First-principles data

| crystal | symmetry | method | volume [Å³/atom] | experimental value |
|---|---|---|---|---|
| D022-TiGa$_{3}$ | I4/mmm, No. 139 | PET-OMat-S (machine-learned potential) | 16 | volume = 15.75 Å³/atom (diffraction) |